| compound | space group | system | functional | remark | result | experiment |
|---|---|---|---|---|---|---|
| SnTmMg(100) slab | I4/mmm | 4.4 Å film | PET-OMat-S (machine-learned potential) | - | surface formation energy 1.00 J/m^2 | - |
| AlGa₄La₅(101) slab | P4/mmm | 10.9 Å film | r2SCAN meta-GGA | - | surface formation energy 1.12 J/m^2 | - |
| Ga2Al5As7 | R3m | neutral Al vacancy (site 4 of 5), 42-atom cell, from the pure elements | vdW-DF3-opt1 | doubtful: it includes the strain energy of another functional's geometry | E_form 3.91 eV | - |
| Na₄C₄PN₃ | Fmm2 | - | optB88-vdW | doubtful: it includes the strain energy of another functional's geometry | energy of mixing ΔE_mix (reference states: NaCN and NaCP, both in space group Pmmn) 57.28 meV atom⁻¹ | - |
| Cu₂Te₂O₅Cl₂ | P-4 | S replacing Cl, 1 in 8 | r2SCAN+D4 | not the ground state | net μ_spin per cell 7 μB; maximum spin magnetic moment on a single atom 0.661 μB | - |
| Mo₅W₃ | Im-3m | neutral C interstitial defect, 32-atom cell | GGA-PBEsol | - | DOS near EF (about ±0.4 eV) 0.615 states/eV per atom | - |
| AgPt₆Zr | P4/mmm | neutral vacant Pt site (next to 2 Ag, 8 Pt and 2 Zr), 32-atom cell, from the pure elements | GGA-PBEsol | - | E_form 1.76 eV | - |
| alpha-silver aluminate | - | - | HSE06 hybrid DFT | - | calculated widest DOS gap near the Fermi level EF 2.836 eV; calculated highest occupied to lowest unoccupied eigenvalue gap 2.836 eV | optical gap 3.6 eV (powder, diffuse reflectance) |